Computed values

Within PBEsol, SrEuPt2Ge6 (space group Amm2) (remark: without LO-TO splitting) is found to have a highest Γ-point phonon frequency of 253 cm⁻¹.
L21 YAu2In was studied in r2SCAN, where its cell parameter a equals 6.951 Å, its crystal density equals 11.82 g/cc and its average nearest-neighbor distance equals 3.010 Å. In the lab, it shows a = 6.893 Å (diffraction).
RuSeF (space group P3m1) was studied in HSE06 (remark: doubtful), where its calculated band-gap energy equals 0.91 eV.
Within HSE06, MgSbS2Cl (space group C2/m) is found to have a cell volume per atom of 23.1 Å3/atom.
Nb5Ir (space group Cmmm) (on the lattice of V5Ir) was studied in HSE06, where its calculated band-gap energy equals 0.00 eV.
Within PBEsol, LaGa6AlN8 (space group P-42m) is found to have a calculated minimum direct band gap of 1.740 eV.
Within HSE06, Cu3Ge (space group Pm-3m) is found to have a cell volume per atom of 12.8 Å3/atom.
Within HSE06, BaSrAuP (space group F-43m) is found to have a calculated band-gap energy of 0.98 eV.